Within rigid-ion Morse (force field), Mg2GeSiO6 (R3) is found to have a compression modulus of 194 GPa.
Within SevenNet-0 (machine-learned potential), In2AlAs3 (P3m1) is found to have an elastic constant C44 of 18.09 GPa, a VRH Poisson's ratio of 0.314, a Vickers hardness (empirical model) of 3.173 GPa, a polycrystalline longitudinal elastic wave velocity vl of 4.006 km s⁻¹, a speed of sound (shear waves, polycrystal) of 2.084 km s⁻¹ and a Debye temperature derived from elastic moduli of 229.9 K.
ordered In0.25Al0.75N (Cm) (+1% [001] uniaxial strain) was studied in PBEsol, where its average volume per atom equals 12 Å³ per atom.
HfNb2N3 (I4/mmm) (biaxial ε∥ = +1.5%, (110) plane) was studied in WC, where its electronic DOS in a window of about ±0.2 eV centered on the Fermi energy equals 0.358 states/eV per atom.
Within PET-OMat-S (machine-learned potential), Heusler MnFe2Al (Fm-3m) (remark: not the ground state) is found to have an average volume per atom of 11 Å³ per atom.
Within PW91, Sn2PbSi (P-4m2) is found to have a lowest zone-center optical phonon frequency (negative if imaginary) of 34.09 1/cm.
Within PBE+D4, GaP (R-3m) (+1% biaxial strain in the (11-20) plane) is found to have an average volume per atom of 21 Å³ per atom. In experiments on unstrained GaP (F-43m), the volume is 20.24 Å³/atom (diffraction).
Within LDA, ordered TiS1.5Se0.5 (P3m1) (keeping the Hf2S3Se lattice) (remark: doubtful: the gap is so narrow that the bands may be crossed or inverted) is found to have a computed energy band gap of 0.0 eV.
Within PBEsol, ZrSiO4 (F-43m) is found to have a theoretical density of 2.173 g/cc, an avg. NN distance rNN of 1.680 angstrom, a lattice parameter a of 8.244 angstrom and a mean bond length between the Zr site and its 4 nearest neighbours of 1.942 angstrom. Experimentally, ZrSiO4 (phase not stated) has a density of 4.7 g/cm³.
Within PBEsol, tetragonal ZnF2 is found to have a lowest zone-center optical phonon frequency (negative if imaginary) of 57.97 1/cm, a direction-averaged optical dielectric constant of 2.582, an isotropically averaged refractive index n(λ → ∞) of 1.607 and a birefringence (ne − no) of 0.031. Experimentally, it has a refractive index of 1.497 (rutile, single crystal).
Within PET-MAD-S 1.6 (machine-learned potential), CuSe (F-43m) is found to have a polycrystalline longitudinal elastic wave velocity vl of 4.188 km s⁻¹, a speed of sound (shear waves, polycrystal) of 1.692 km s⁻¹ and a Debye temperature derived from elastic moduli of 210.0 K.
Within MS2, HfTaNi6 (P-6m2) (biaxial ε∥ = +2%, (11-20) plane) is found to have an electronic DOS in a window of about ±0.2 eV centered on the Fermi energy of 0.472 states/eV per atom.